Experiment gives unstrained GaSb (zinc blende, F-43m) a highest zone-centre phonon of 225.6 cm⁻¹ (Raman scattering). According to PET-MAD-S 1.6 (machine-learned potential), wurtzite GaSb (+3.38% shear, axes [11̄00] and [112̄0]) (remark: without LO-TO splitting) has a top optical phonon of 222 cm-1.
At the MACE-MPA-0+D3(BJ) (machine-learned potential) level, antiperovskite Ti₃AlN (remark: without LO-TO splitting) shows a top optical phonon of 531 cm-1.
At the MACE-MPA-0 (machine-learned potential) level, VMoCSi (P3m1, no. 156) (remark: without LO-TO splitting) shows a top optical phonon of 555 cm-1.
At the SevenNet-l3i5 (machine-learned potential) level, ordered Mg₀.₅Zn₀.₅O (P3m1, no. 156) ([0001] axis strained by -3%, remaining dimensions unchanged) (remark: without LO-TO splitting) shows a top optical phonon of 536 cm-1.
According to PET-OMAD-S (machine-learned potential), CuScTe₂ (R3̄m, no. 166) (remark: without LO-TO splitting) has a top optical phonon of 222 cm-1.
When SnO2 (P42/mnm) is measured, the highest zone-centre phonon is 781 cm⁻¹ (Raman). According to r²SCAN, anatase-type SnO₂ (remark: without LO-TO splitting) has a top optical phonon of 748 cm-1.
At the GGA-PBEsol level, ordered GaP₀.₅As₀.₅ (P3m1, no. 156) (remark: without LO-TO splitting) shows a top optical phonon of 350 cm-1.
Measurements on HAlO2 (boehmite, orthorhombic, Cmc21) find a highest zone-centre phonon of 3290 cm⁻¹ (powder, 300 K, FTIR). According to GGA-PBEsol, HAlO2 (Pa-3) (started as P213) (remark: without LO-TO splitting) has a top optical phonon of 1607 cm-1.
At the PET-OMat-S (machine-learned potential) level, Ni8Ge3Si5 (Pm) (remark: without LO-TO splitting) shows a top optical phonon of 379 cm-1.
According to GGA-PBE, ordered In₀.₅Al₁.₅O₃ (R3̄, no. 148) (remark: without LO-TO splitting) has a top optical phonon of 744 cm-1.
In experiments on HgS (P3221), the highest zone-centre phonon is 347.6 cm⁻¹ (cinnabar, powder, Raman spectroscopy). At the PBE+D3(BJ) level, cinnabar (HgS) (P3₂21, no. 154) (remark: without LO-TO splitting) shows a top optical phonon of 316 cm-1.
According to r²SCAN, rock-salt TaC (Fm-3m) (+3% uniaxial strain along [001]) (remark: without LO-TO splitting) has a top optical phonon of 546 cm-1.